Simulation summary

[vdW-DF-C09] Ti4Mo2Si5 in C2/c, Si-site Sb (Sb(Si)) (next to 4 Mo, 3 Si and 3 Ti), 1 in 20 (remark: doubtful: it includes the strain energy of another functional's geometry): substitution energy = 2.0 eV
[MACE-MPA-0+D3(BJ) (machine-learned potential)] Ba2PbSc4O9 in R-3m: volume = 14 Å³/atom
[SOGGA] CdGa4Bi4S in Cm, neutral Li interstitial (Li(i)), 30-atom cell, from the pure elements (remark: doubtful: it includes the strain energy of another functional's geometry): defect formation energy = -0.7 eV
[rVV10] Te2SeO7 in Pmn21 (remark: without LO-TO splitting): top optical phonon = 808 cm-1
[r2SCAN meta-GGA] ordered Ga0.75Al0.25N in R3m, N-site S (S(N)) (site 4 of 4), 1 in 16: substitution energy = 2.9 eV
[r2SCAN+SOC] AlB2 (aluminum diboride) in P6/mmm, Al-site Au (Au(Al)), 1 in 24: density of states within about 0.4 eV of the Fermi level = 0.130 states/eV per atom
[r2SCAN+SOC] Zr3W3Al2C4 in P3m1: density of states within about 0.4 eV of the Fermi level = 0.402 states/eV per atom
[vdW-DF3-opt2] GaAl2N3 in P4/nmm: calculated widest gap near the Fermi level = 2.226 eV, calculated gap between filled and empty levels = 2.226 eV; vs experiment: GaAl2N3 (alloy, P63mc): band gap = 4.87 eV (film, optical transmittance and reflectance)
[r2SCAN meta-GGA] Zn2SnGeAs4 in I-4: lattice constant a = 5.766 Å, lattice constant c = 11.49 Å
[HSE06 hybrid DFT] (001) NiBi2O6 surface in P4_2/mnm, 14.7 Å film (remark: doubtful: it includes the strain energy of another functional's geometry): surface energy = 1.6 J/m2
[vdW-DF3-opt1] (11-20) Ta2NbCN2 surface in P3m1, 8.9 Å film: calculated band gap = 0.0 eV
[r2SCAN meta-GGA] CaPtCuGa2 in P4/nmm: lattice constant a = 4.297 Å, lattice constant c = 9.901 Å, density = 7.962 g/cm³, mean distance to the nearest neighbour = 2.618 Å, shortest distance between two atoms = 2.426 Å
[SCAN+rVV10] (100) ZrRhPdAl surface in I-4m2, 4.1 Å film: density of states within about 0.2 eV of the Fermi level = 0.575 states/eV per atom
[DFT (PBEsol)] (001) Hf2Zr2C3 surface in P-1, 16.8 Å film: density of states within about 0.2 eV of the Fermi level = 0.530 states/eV per atom
[SevenNet-l3i5 (machine-learned potential)] (110) AuO surface in P2_1/c, 10.9 Å film: surface energy = 0.6 J/m2
[BEEF-vdW] Mn3RuIn4Sn4 in P4 (remark: doubtful: it includes the strain energy of another functional's geometry): energy of formation = 0.0 eV/atom
[r2SCAN+rVV10] Sr3LaFe4O12 in Im-3m: density of states within about 0.4 eV of the Fermi level = 0.212 states/eV per atom, largest spin moment on one atom = 3.400 μB
[r2SCAN meta-GGA] TiW3N4 in Imm2, neutral N self-interstitial (N(i)), 32-atom cell, from the pure elements: defect formation energy = 3.9 eV
[r2SCAN meta-GGA] (010) MgCd3HgTe5 surface in Cm, 4.6 Å film: mean distance to the nearest neighbour = 2.752 Å, distance between the film's outermost nuclei = 2.956 Å, shortest distance between two atoms = 2.724 Å
[PET-OMat-S (machine-learned potential)] Ti2NbRu6Al3 in C2/m, neutral Ti antisite on the Ru site (Ti(Ru)) (next to 4 Al, 1 Nb and 3 Ti), 24-atom cell, from the pure elements: defect formation energy = 0.9 eV
[SevenNet-l3i5 (machine-learned potential)] (10-11) Li4BaAs2 surface in R-3m, 11.4 Å film: surface energy = 0.4 J/m2
[r2SCAN meta-GGA] Au3Cu13 in Amm2: lattice constant a = 7.283 Å, lattice constant b = 7.427 Å, lattice constant c = 7.506 Å
[r2SCAN meta-GGA] PdCu19 in P4/mmm, Cu-site Li (Li(Cu)) (site 3 of 8), 2.63% Li: density of states within about 0.4 eV of the Fermi level = 0.294 states/eV per atom
[rev-vdW-DF2] Ti3Si4C7 in R3m, Si-site Al (Al(Si)) (site 4 of 4), 25% Al (remark: doubtful): net spin moment of the cell = 0.001 μB, largest spin moment on one atom = 0.000 μB
[HSE06 hybrid DFT] ZrSn2Se6, neutral Se antisite on the Sn site (Se(Sn)) in a sheet, 36-atom cell: height between the outermost atoms = 3.132 Å, mean outward shift of the defect site's first shell of neighbours = -0.072 Å, largest shift of a host atom = 0.075 Å
[r2SCAN meta-GGA] Sr4GaSi3 in Pmm2, Ga-site Sn (Sn(Ga)), 1 in 4: lattice constant a = 4.160 Å, lattice constant b = 4.826 Å, lattice constant c = 11.48 Å, mean distance from the doped site to its 2 nearest neighbours = 2.683 Å, change in volume per atom = 0.812 %
[DFT (PBEsol)] (010) Mn2TiS4 surface in C2/m, 4.9 Å film: surface energy = 0.9 J/m2
[PET-MAD-S 1.6 (machine-learned potential)] Ti3TaCoAl5 in P4mm, neutral vacancy on the Al sublattice (V(Al)) (site 5 of 5), 40-atom cell, from the pure elements: defect formation energy = 3.0 eV
[DFT (PBEsol)] Ti2Pt2Se7Te in Pm: density of states within about 0.4 eV of the Fermi level = 0.386 states/eV per atom
[HSE06 hybrid DFT] SrCa2Au in P4/mmm, neutral vacancy on the Sr sublattice (V(Sr)), 32-atom cell: density of states within about 0.4 eV of the Fermi level = 0.787 states/eV per atom
[r2SCAN-L] HfZrTa2Se8 in Cm: density of states within about 0.4 eV of the Fermi level = 0.410 states/eV per atom
[r2SCAN meta-GGA] Ni3Cu in Pmm2: density of states within about 0.4 eV of the Fermi level = 1.093 states/eV per atom, spin polarisation near the Fermi level = -69.99 %, largest spin moment on one atom = 0.723 μB